First-principles data

When trigonal Hf<sub>2</sub>Ti<sub>2</sub>CN<sub>3</sub> [P-3m1, No. 164] is calculated with DFT-HSE06, the bulk modulus is 272 GPa. When SnSi5 [Imm2] is calculated with DFT (LDA), the volume is 21.8 Å³/atom. When monoclinic Na<sub>2</sub>Ga<sub>2</sub>OSe<sub>3</sub> [C2, No. 5] is calculated with r2SCAN+D4, the lowest optical phonon at the zone centre (negative if imaginary) is 65.19 cm⁻¹, the mean electronic relative permittivity is 4.734 and the long-wavelength refractive index (mean over directions) is 2.176. We ran HSE12s on B20 PdAl (shear strain of +2.25% between the [110] and [001] directions) and found that its computed band gap is 0.00 eV. We ran DFT-r2SCAN on rhombohedral Na<sub>3</sub>MoO<sub>3</sub>F<sub>3</sub> [R3, No. 146] (-3% (0001) biaxial strain) and found that its lowest optical phonon at the zone centre (negative if imaginary) is 136.8 cm⁻¹, its mean electronic relative permittivity is 2.475, its long-wavelength refractive index (mean over directions) is 1.573 and its birefringence (extraordinary less ordinary index) is -0.093. When Pt4AgTiCu4 [Pmmm] (at 10 GPa) is calculated with DFT-PBEsol, the volume is 13.2 Å³/atom. We ran HSE06+BSE on monoclinic Ca<sub>5</sub>B<sub>3</sub>O<sub>9</sub>F [Cm, No. 8] (+0.75% strain applied along the [010] axis) and found that its refractive index at 589 nm with excitons is 1.751. We ran DFT-r2SCAN on orthorhombic SrTi<sub>2</sub>N<sub>3</sub> [Immm, No. 71] and found that its electron-phonon coupling constant λ is 0.349 and its electrons' mean free path at 300 K is 5.271 nm. When Heusler MnPd<sub>2</sub>In is calculated with DFT-r2SCAN (remark: without LO-TO splitting), the top optical phonon is 183 cm-1. We ran PET-MAD-S 1.6 (machine-learned potential) on triclinic AgCuCdSnSeS<sub>3</sub> [P1, No. 1] (+3% (010) biaxial strain) and found that its lowest optical phonon at the zone centre (negative if imaginary) is 41.86 cm⁻¹. When cubic CsRbV<sub>2</sub>N<sub>4</sub> [F-43m, No. 216] (-2% strain applied along the [110] axis) is calculated with DFT-r2SCAN, the energy relative to the unstrained cell is 2.841 meV/atom and the uniaxial stress, positive in tension is -2.548 GPa. When tetragonal IrPt<sub>4</sub> [I4/m, No. 87] is calculated with DFT-PBEsol, the density of states within about 0.2 eV of the Fermi level is 1.529 states/eV per atom, the shear modulus (Hill average) is 101.3 GPa, the Young's modulus (Hill average) is 273.9 GPa, the elastic constant C11 is 429.2 GPa, the elastic constant C12 is 238.9 GPa and the elastic constant C13 is 252.9 GPa. When rhombohedral Mg<sub>2</sub>Sc<sub>2</sub>Pt<sub>3</sub> [R-3m, No. 166] is calculated with DFT-r2SCAN, the density of states within about 0.2 eV of the Fermi level is 0.523 states/eV per atom. Experiment gives unstrained MoN (P63mc) a volume of 10.01 Å³/atom (diffraction). When hexagonal MoN [P6<sub>3</sub>/mmc, No. 194] (-1.2% (10-10) biaxial strain) is calculated with rMS-RPBEl, the volume is 9.9 Å³/atom. Experimentally, CuGeO3 (Pmma) has a = 8.475, b = 2.943, c = 4.802 Å (on the paper's own axes). Experimentally, unstrained CuGeO3 (Pmma) has a density of 5.11 g/cm³. We ran r2SCAN+D3(BJ) on orthorhombic CuGeO3 [Pmma] (+1% biaxial strain in the (001) plane) (remark: not the ground state) and found that its lattice constant a is 8.332 Å, its lattice constant b is 2.966 Å, its lattice constant c is 4.793 Å, its density is 5.163 g/cm³, its mean distance to the nearest neighbour is 1.790 Å and its shortest distance from Cu to its first shell of neighbours is 1.938 Å. When rhombohedral InGeS [R-3m, No. 166] is calculated with DFT-HSE06, the computed band gap is 1.04 eV. We ran optPBE-vdW on tetragonal ZrTiPd [P4/nmm, No. 129] (-1.6% (001) biaxial strain) and found that its volume is 18.2 Å³/atom. When tetragonal B<sub>7</sub>N<sub>5</sub>P<sub>2</sub> [I-4m2, No. 119] is calculated with MACE-MPA-0 (machine-learned potential) (remark: doubtful: it relaxed to a cell whose proportions differ from the given one's by over 8%), the lowest optical phonon at the zone centre (negative if imaginary) is 165.2 cm⁻¹. We ran r2SCAN+rVV10+SOC on orthorhombic Nb<sub>3</sub>MoW [Cmcm, No. 63] and found that its volume is 16.9 Å³/atom. When monoclinic Rb<sub>2</sub>Li<sub>2</sub>Cd<sub>2</sub>Se<sub>3</sub>S [C2, No. 5] is calculated with DFT-r2SCAN, the lowest optical phonon at the zone centre (negative if imaginary) is 48.27 cm⁻¹, the mean electronic relative permittivity is 4.469 and the long-wavelength refractive index (mean over directions) is 2.114. We ran DFT-r2SCAN on monoclinic KAg<sub>2</sub>SbSe<sub>3</sub>S [Cm, No. 8] (remark: doubtful: it relaxed to a cell whose proportions differ from the given one's by over 8%) and found that its mean electronic relative permittivity is 6.827 and its long-wavelength refractive index (mean over directions) is 2.613. We ran DFT-PBEsol on Hg2ZnSeTe2 [Cm] and found that its lowest optical phonon at the zone centre (negative if imaginary) is 23.52 cm⁻¹, its mean lattice thermal conductivity at 300 K is 1.433 W/(m K) and its mean lattice thermal conductivity at 300 K with a single isotope of each element is 1.437 W/(m K). When tetragonal B<sub>2</sub>AsP [P-4m2, No. 115] is calculated with DFT (LDA) (remark: doubtful: it includes the strain energy of another functional's geometry), the energy of mixing from BP and BAs in the F-43m structure is 15.13 meV/atom. When trigonal HfMo<sub>3</sub>Se<sub>2</sub>Te<sub>6</sub> [P3m1, No. 156] is calculated with TPSS, the density of states within about 0.4 eV of the Fermi level is 0.263 states/eV per atom. When tetragonal SrAuIn<sub>2</sub>Ge [I4mm, No. 107] (+0.5% strain applied along the [110] axis) is calculated with DFT-r2SCAN, the lattice constant a is 4.561 Å, the lattice constant c is 11.86 Å, the density is 7.897 g/cm³, the mean distance to the nearest neighbour is 2.812 Å, the shortest distance from Au to its first shell of neighbours is 2.519 Å and the longest distance from Au to its first shell of neighbours is 2.800 Å. When monoclinic CaLaLiS<sub>3</sub> [C2/m, No. 12] is calculated with DFT-r2SCAN, the computed band gap is 1.96 eV. We ran DFT-r2SCAN on Al4Sb3As [P21] (remark: doubtful: the gap is so narrow that the bands may be inverted) and found that its mean electron mass is 0.05 m_e. We ran DFT-PBEsol on LaRh2GaGe [I4mm] and found that its lowest optical phonon at the zone centre (negative if imaginary) is 109.7 cm⁻¹, its resistivity from phonons at 300 K (in the basal plane) is 41.31 μΩ cm, its resistivity from phonons at 300 K (along c) is 12.46 μΩ cm, its electron-phonon coupling constant λ is 0.401 and its electrons' mean free path at 300 K is 7.099 nm. When Cs2ZrBr5I [I4mm] (-0.8% biaxial strain in the (100) plane) is calculated with DFT-PBEsol, the volume is 36.2 Å³/atom. When orthorhombic Nb<sub>3</sub>Ag<sub>2</sub> [Fmmm, No. 69] is calculated with DFT-r2SCAN, the volume is 17.7 Å³/atom. When rhombohedral FeIr<sub>4</sub> [R-3m, No. 166] is calculated with DFT (LDA), the density of states within about 0.2 eV of the Fermi level is 1.103 states/eV per atom, the spin polarisation near the Fermi level is 5.68 % and the largest spin moment on one atom is 1.864 μB. We ran PBEsol+SOC on HfAuAgZn [F-43m] (on the lattice of HfAuCuZn) and found that its density of states within about 0.2 eV of the Fermi level is 0.337 states/eV per atom.